Calculated properties

* HfTi₃Pt₆ (Amm2): optPBE-vdW (remark: doubtful: it includes the strain energy of another functional's geometry) formation energy -1.0 eV/atom
* AgSn₅Sb₄ (100) surface (I4/mmm), 6.0 Å film: r2SCAN surface energy per unit area 0.2 J m⁻²
* Ca₃Zn₂Ga (P3̄m1): MACE-MPA-0 (machine-learned potential) bulk modulus B 31 GPa
* Ga3Al19In2Sb24 (P3), far pair: HSE06 calculated largest energy gap near the Fermi level 1.103 eV, calculated energy separation between the highest filled and lowest empty states 1.103 eV, defect–defect interaction energy (negative if attractive) -0.004 eV
* CsCuF₃ (I4/mcm): PBEsol+DMFT highest long-lived on-site d-electron moment in the paramagnetic (PM) phase 0.951 μ_B, largest equal-time local magnetic moment of any d shell 0.980 μ_B
* tetragonal Pt₃Al (P4/mbm), manganese substitutional on aluminum, 1 in 8: PBEsol density of electronic states g(E) within roughly 0.4 eV on either side of the Fermi level 0.602 states/eV per atom, spin polarization near the Fermi level 9.90 %, total magnetic moment per cell 4.526 μ_B, largest local magnetic moment (spin contribution) 3.759 μ_B
* FeCo₄ (0001) surface (R3̄m), 12.0 Å film: PBEsol surface energy per unit area 2.9 J m⁻²
* CaZnP (C2/m): AM05 calculated lowest direct band-gap energy E_dir 0.773 eV
* L1₂-ordered Pt₃Ag: BLYP density of electronic states g(E) within roughly 0.4 eV on either side of the Fermi level 0.862 states/eV per atom
* CsCNSe (100) surface (Pnma), 4.0 Å film: r2SCAN electron affinity χ 1.3 eV
* Nb₃Ni₂ (I4/mmm): MACE-MPA-0 (machine-learned potential) volume 15 Å³ per atom
* SrCuPtGe₂ (100) surface (I4̄m2), 8.6 Å film: HISS vacuum work function 3.9 eV
* MoAl₄ (Cm), platinum substitutional on aluminum (site 4 of 7), 1 in 24: r²SCAN+D3(BJ) ΔE_sub -1.0 eV
* monoclinic BaBiO₃ (C2/m), lanthanum substitutional on barium, 1 in 6: HSE06 calculated energy separation between the highest filled and lowest empty states 0.000 eV
* Ta₃WMo₂, (100)-cut slab, about 9 Å thick (on the ordered crystal's own axes), with Ru for the outermost Mo: r2SCAN calculated bandgap energy 0.0 eV
* CaSb₂ (Fddd), arsenic substitutional on antimony (next to 4 Ca and 8 Sb), 1 in 16: MACE-MPA-0 (machine-learned potential) ΔE_sub -0.1 eV
* NaCNS (110) surface (Pnma), 9.6 Å film: HSE12s calculated bandgap energy 4.3 eV
* ScFe₄Si₂ (001) surface (P4₂/mnm), 9.3 Å film: HSE06 (remark: doubtful) vacuum work function 4.4 eV
* CsCuS4 (P212121), Ag substituting for Cu, 25% Ag: HSE06 calculated largest energy gap near the Fermi level 2.822 eV, calculated energy separation between the highest filled and lowest empty states 2.822 eV
* Fe₆InGaB (P6̄): PBEsol calculated bandgap energy 0.0 eV
* ScAuO₃ (Cmmm), neutral gold self-interstitial, 30-atom cell: vdW-DF2 (remark: doubtful: the moment doesn't fit the electron count, so bands are partly filled on this k-mesh) total magnetic moment per cell 0.534 μ_B, largest local magnetic moment (spin contribution) 0.245 μ_B
* Hf₅FeSb₂ (C2/c): r2SCAN density of electronic states g(E) within roughly 0.4 eV on either side of the Fermi level 0.878 states/eV per atom
* Ti₂Ta₂Ge₃Si₅ (C2), arsenic substitutional on silicon (next to 4 Ge, 5 Si, 3 Ta and 2 Ti), 1 in 10: r2SCAN ΔE_sub 0.4 eV
* Cu2SnS3 (Imm2), (010) surface, 11.4 Å film: r²SCAN+SOC ionization potential 4.8 eV [observed: Cu2SnS3 (Cc): ionisation energy = 5.18 eV (powder, photoemission yield spectroscopy)]